DFT results

| formula | symmetry | system | experiment | method | remark | result |
|---|---|---|---|---|---|---|
| Hf2RuGe2 | P4/mbm, no. 127 | - | - | r²SCAN | - | length of lattice vector a 6.419 Å; lattice constant c 4.129 Å; density 11.78 g cm⁻³; mean nearest-neighbour distance 2.568 Å |
| SrSn3Ti4O12 | Amm2 | -0.5% uniaxial strain along [010] | - | r²SCAN | - | length of lattice vector a 7.640 Å; b 7.555 Å; lattice constant c 9.249 Å; density 5.146 g cm⁻³; mean nearest-neighbour distance 1.958 Å; d_min(Sn–first shell) 2.264 Å |
| YScAlIn3Te6 | C2, no. 5 | C2 order with 40% unlike pairs | - | r²SCAN | - | length of lattice vector a 7.452 Å; b 12.85 Å; lattice constant c 8.272 Å; density 5.587 g cm⁻³; mean nearest-neighbour distance 3.005 Å |
| Sc4PAsBi2 | P2/m, no. 10 | P2/m order with 46% unlike pairs | - | r²SCAN | - | length of lattice vector a 6.898 Å; b 3.985 Å; lattice constant c 7.123 Å; density 6.307 g cm⁻³; mean nearest-neighbour distance 2.783 Å |
| As8Te3 | R-3m | - | - | r²SCAN+D3(BJ) | - | length of lattice vector a 3.882 Å; lattice constant c 61.02 Å; density 6.142 g cm⁻³; mean nearest-neighbour distance 2.676 Å; d_min(As–first shell) 2.558 Å; distance from As to its farthest first-shell neighbor 2.945 Å |
| BaCdPt | P4/nmm, no. 129 | +2.4% biaxial strain in the (001) plane | - | r²SCAN | - | length of lattice vector a 4.634 Å; lattice constant c 7.766 Å; density 8.859 g cm⁻³; mean nearest-neighbour distance 3.047 Å; d_min(Pt–first shell) 2.864 Å; distance from Pt to its farthest first-shell neighbor 2.864 Å |
| BaCaCuZn4Ge3 | P-4m2, no. 115 | -1.5% biaxial strain in the (001) plane | - | r²SCAN | - | length of lattice vector a 4.211 Å; lattice constant c 21.89 Å; density 6.160 g cm⁻³; mean nearest-neighbour distance 2.661 Å; d_min(Zn–first shell) 2.448 Å; distance from Zn to its farthest first-shell neighbor 2.787 Å |
| MnPt3Ni4 | P4/mmm, no. 123 | +0.5% biaxial strain in the (001) plane | - | GGA-PBEsol | not the ground state | length of lattice vector a 2.698 Å; lattice constant c 13.80 Å; density 14.46 g cm⁻³; mean nearest-neighbour distance 2.550 Å; d_min(Pt–first shell) 2.595 Å; distance from Pt to its farthest first-shell neighbor 2.698 Å |
| Al2W2O7 | C2/m | at 5 GPa | - | r²SCAN | - | length of lattice vector a 6.878 Å; b 7.023 Å; lattice constant c 5.002 Å; density 7.517 g cm⁻³; mean nearest-neighbour distance 1.786 Å; d_min(Al–first shell) 1.733 Å |
| Ni2Pd4Cu3In3 | P3m1, no. 156 | - | - | r²SCAN | - | length of lattice vector a 4.365 Å; lattice constant c 10.69 Å; density 10.15 g cm⁻³; mean nearest-neighbour distance 2.584 Å; d_min(Pd–first shell) 2.579 Å; distance from Pd to its farthest first-shell neighbor 3.247 Å |
| Pt3TeSe3S2 | Cm, no. 8 | - | - | GGA-PBEsol | - | length of lattice vector a 11.97 Å; b 3.734 Å; lattice constant c 8.263 Å; density 9.168 g cm⁻³; mean nearest-neighbour distance 2.461 Å; cell angle beta (conventional cell) 96.07 ° |
| TaNb3AsP3 | Cm, no. 8 | at 20 GPa | - | r²SCAN | - | length of lattice vector a 11.53 Å; b 3.272 Å; lattice constant c 6.602 Å; density 8.728 g cm⁻³; mean nearest-neighbour distance 2.474 Å; d_min(As–first shell) 2.528 Å |
| NiAg2CuIn2 | P3m1, no. 156 | - | - | r²SCAN | - | length of lattice vector a 4.510 Å; lattice constant c 5.618 Å; density 9.525 g cm⁻³; mean nearest-neighbour distance 2.688 Å |
| Na2CrO4 (sodium chromate(VI)) | R-3, no. 148 | +0.5% biaxial strain in the (0001) plane | unstrained Na2CrO4 (Cmcm): density 2.72 g/cm³ | r²SCAN | - | length of lattice vector a 14.86 Å; lattice constant c 9.902 Å; density 2.557 g cm⁻³; mean nearest-neighbour distance 1.826 Å; d_min(O–first shell) 1.637 Å; distance from O to its farthest first-shell neighbor 1.650 Å |
| Ta2MoO8 | Cmm2, no. 35 | at 15 GPa | - | r²SCAN | - | length of lattice vector a 3.710 Å; b 20.24 Å; lattice constant c 3.816 Å; density 6.789 g cm⁻³; mean nearest-neighbour distance 1.854 Å; d_min(Mo–first shell) 1.709 Å |
| 36H-SiC | P3m1 | +0.5% biaxial strain in the (0001) plane | unstrained SiC (P3m1): a = 3.078, c = 90.65 Å (diffraction); unstrained SiC (phase not stated): density 3.21 g/cm³ (platelets) | GGA-PBEsol | - | length of lattice vector a 3.094 Å; lattice constant c 90.54 Å; density 3.193 g cm⁻³; mean nearest-neighbour distance 1.890 Å; d_min(Si–first shell) 1.889 Å; distance from Si to its farthest first-shell neighbor 1.895 Å |
| BaFeSeO6 | C2 | spins parallel | - | GGA-PBEsol | - | length of lattice vector a 4.926 Å; b 8.532 Å; lattice constant c 5.724 Å; density 5.082 g cm⁻³; mean nearest-neighbour distance 1.925 Å |
| Zr2TiBi | Cmcm | - | - | GGA-PBEsol | - | length of lattice vector a 3.905 Å; b 20.11 Å; lattice constant c 4.431 Å; density 8.385 g cm⁻³; mean nearest-neighbour distance 2.894 Å; d_min(Zr–first shell) 2.966 Å |
| C8H6N2O2Te4 | P-1, no. 2 | +1% biaxial strain in the (010) plane | - | r²SCAN+D3(BJ) | - | length of lattice vector a 4.229 Å; b 6.805 Å; lattice constant c 11.80 Å; density 3.432 g cm⁻³; mean nearest-neighbour distance 1.364 Å; d_min(H–first shell) 1.086 Å |
| CBrN | Pmmn, no. 59 | -1.6% biaxial strain in the (010) plane | unstrained CBrN (Pmmn): density 2.01 g/cm³ (291 K) | HSE06+D3 | - | length of lattice vector a 4.076 Å; b 6.131 Å; lattice constant c 5.648 Å; density 2.492 g cm⁻³; mean nearest-neighbour distance 1.363 Å; d_min(N–first shell) 1.156 Å |
| C2H3P | Cmc21, no. 36 | at 1.5 GPa | - | HSE06+D3 | - | length of lattice vector a 6.007 Å; b 5.304 Å; lattice constant c 9.016 Å; density 1.342 g cm⁻³; mean nearest-neighbour distance 1.225 Å; d_min(P–first shell) 1.537 Å |
| ordered In0.5Ga0.5Sb | P-4m2, no. 115 | - | - | GGA-PBEsol | - | length of lattice vector a 5.653 Å; lattice constant c 3.131 Å; density 7.105 g cm⁻³; mean nearest-neighbour distance 2.949 Å |
| Li2RaGeSe4 | I-42m, no. 121 | - | - | GGA-PBEsol | - | length of lattice vector a 7.009 Å; lattice constant c 8.459 Å; density 5.022 g cm⁻³; mean nearest-neighbour distance 2.557 Å |
| CuInSnTeSe3 | P1, no. 1 | -2.4% uniaxial strain along [010] | - | HSE | - | length of lattice vector a 5.705 Å; b 5.862 Å; lattice constant c 7.091 Å; density 5.551 g cm⁻³; mean nearest-neighbour distance 2.520 Å; d_min(Cu–first shell) 2.465 Å |